When Ni3PdCo2 (space group No. 10) is calculated with BLYP+SOC, the near-Fermi-level density of states (DOS, window half-width ≈ 0.2 eV) is 1.147 states/eV per atom, the maximum local spin moment is 1.722 μ_B and the largest absolute orbital contribution to an atom's magnetic moment is 0.078 μ_B. We ran HSE on BaPd3Ge (space group Imma) and found that its near-Fermi-level density of states (DOS, window half-width ≈ 0.2 eV) is 0.374 states/eV per atom. When Ni2Li (space group No. 74) is calculated with AM05, the magnetic moment is 0.26 μ_B/atom. We ran r²SCAN on VSi2 (space group No. 62) and found that its atomic volume is 13.4 Å3/atom. Experiment gives VSi2 (P6422) a volume of 12.82 Å³/atom (diffraction). We ran r²SCAN on ordered Rb0.5K0.5C (space group No. 59) and found that its atomic volume is 26.1 Å3/atom. When AuCoLa2C (space group No. 123) is calculated with MACE-MPA-0 (machine-learned potential), the c44 is 14.90 GPa, the polycrystalline Poisson's ratio ν (Hill average) is 0.343, the polycrystalline P-wave velocity is 3.844 km/s, the polycrystalline transverse sound velocity is 1.879 km/s and the θD from the mean sound velocity is 228.4 K. We ran GFN1-xTB (tight binding) on Ga6PAs5 (space group No. 5) and found that its shear modulus (VRH average) is 29.76 GPa, its VRH Young's modulus is 76.28 GPa, its polycrystalline Poisson's ratio ν (Hill average) is 0.281, its empirically estimated Vickers hardness is 4.494 GPa, its polycrystalline P-wave velocity is 4.515 km/s and its polycrystalline transverse sound velocity is 2.490 km/s. When CuAs2O6 (space group No. 2) (uniaxially strained by -2.4% along [010]) is calculated with r2SCAN+D3(BJ), the maximum local spin moment is 0.640 μ_B, the total energy per atom referenced to zero strain is 3.738 meV per atom and the tension-positive uniaxial stress is -3.510 GPa. When Pt2SnTiS8 (space group No. 10) is calculated with vdW-DF3-opt1, the ΔEf is -0.74 eV/atom. When Zn6Ir3Ta2Hf (space group No. 35) is calculated with PET-OMat-S (machine-learned potential), the shear modulus (VRH average) is 52.98 GPa, the VRH Young's modulus is 140.4 GPa, the polycrystalline Poisson's ratio ν (Hill average) is 0.325, the polycrystalline P-wave velocity is 3.916 km/s, the polycrystalline transverse sound velocity is 1.995 km/s and the θD from the mean sound velocity is 265.9 K. When Sn5Ge2Si3 (space group R3m) is calculated with MACE-MPA-0 (machine-learned potential), the atomic volume is 28.0 Å3/atom. We ran PBEsol+D3 on Ga3NAs2 (space group I-4m2) (remark: without LO-TO splitting) and found that its ω_max(Γ) is 442 cm⁻¹.